First-principles data

Q: What does DFT-PBE give for orthorhombic PrFeB4 (Cmmm, no. 65) (remark: 4f moments left out)?
A: The maximum atomic magnetic moment μ_max is 0.53 μB, the magnetisation μ0M is 0.00 T, the modulus of the electron spin polarization P(EF) is 0.0 % and the energy gain of the FM state over the most stable alternative spin configuration is -3 meV per magnetic atom.

Task: estimate the DFT-PBE result for L10 FeNi (P4/mmm).
Answer: volume 11.3 Å3/atom
When it is measured, the volume is 11.49 Å³/atom (diffraction).

Task: estimate the HSEsol result for tetragonal Cs2AgAuBr6 (I4/mmm, no. 139).
Answer: calculated smallest direct band-gap energy Eg,dir 1.34 eV, calculated density 5.21 g cm⁻³ and energy relative to competing phases -13 meV per atom

Task: estimate the DFT-r2SCAN result for orthorhombic ScCoBe (Cmcm, no. 63).
Answer: heat of formation -0.23 eV/atom

Q: What does DFT-r2SCAN give for LiGe (I41/amd)?
A: The heat of formation is -0.26 eV/atom.

Task: estimate the HSEsol result for cubic Cs2InSbBr6 (Fm-3m, no. 225).
Answer: volume 38.8 Å3/atom

Task: estimate the r2SCAN+rVV10 result for rhombohedral SrClF (R-3m, no. 166).
Answer: calculated density 3.40 g cm⁻³, energy relative to competing phases 154 meV per atom and atomisation energy per atom 4.91 eV/atom

Task: estimate the DFT-r2SCAN result for tetragonal Rb2Na4Te3 (I4/mmm, no. 139).
Answer: heat of formation -1.18 eV/atom